Computed values

[r2SCAN] wurtz-stannite Cu2HgSiS4: lattice constant a = 7.610 Å, lattice constant b = 6.447 Å, lattice constant c = 6.266 Å, density = 5.229 g/cm³, mean distance to the nearest neighbour = 2.232 Å, mean distance from Si to its 4 nearest neighbours = 2.147 Å; vs observed: a = 7.592, b = 6.484, c = 6.269 Å (cell quoted from ICSD entry 627928, on the paper's own axes), density 5.218 g/cm³ (wurtz-stannite, 300 K, X-ray)
[PBEsol] monoclinic CuHg2GaTe3S (Cm), +1.2% biaxial strain parallel to (001): lattice constant a = 8.592 Å, lattice constant b = 8.672 Å, lattice constant c = 7.398 Å, density = 6.982 g/cm³, mean distance to the nearest neighbour = 2.480 Å, shortest distance from Te to its first shell of neighbours = 2.568 Å
[r2SCAN] trigonal RbMgSbI6 (P312), P = 4 GPa: lattice constant a = 7.472 Å, lattice constant c = 7.003 Å, density = 4.869 g/cm³, mean distance to the nearest neighbour = 2.914 Å, shortest distance from Rb to its first shell of neighbours = 3.327 Å, longest distance from Rb to its first shell of neighbours = 3.327 Å
[r2SCAN] CuF3 (P6322): lattice constant a = 4.692 Å, lattice constant c = 4.453 Å, density = 4.716 g/cm³, mean distance to the nearest neighbour = 1.882 Å
[HSE06] CdHg2ZnS4 (Cm): lattice constant a = 13.59 Å, lattice constant b = 4.080 Å, lattice constant c = 7.089 Å, density = 6.063 g/cm³, mean distance to the nearest neighbour = 2.453 Å, β of the conventional cell = 99.80 °
[HSE06] Ga4C3 (R-3m), -0.8% biaxial strain in the (0001) plane: lattice constant a = 3.346 Å, lattice constant c = 26.37 Å, density = 6.137 g/cm³, mean distance to the nearest neighbour = 1.998 Å, shortest distance from Ga to its first shell of neighbours = 1.960 Å, longest distance from Ga to its first shell of neighbours = 2.187 Å
[r2SCAN] orthorhombic Hf4C3N (Cmmm): lattice constant a = 6.526 Å, lattice constant b = 9.227 Å, lattice constant c = 3.262 Å, density = 12.92 g/cm³, mean distance to the nearest neighbour = 2.302 Å
[r2SCAN] tetragonal Mg-Ti-Ga compound MgTiGa2 (P4/mmm), under uniaxial strain of +1.6% in the [001] direction: lattice constant a = 4.061 Å, lattice constant c = 3.956 Å, density = 5.385 g/cm³, mean distance to the nearest neighbour = 2.835 Å, shortest distance from Ti to its first shell of neighbours = 2.835 Å, longest distance from Ti to its first shell of neighbours = 2.872 Å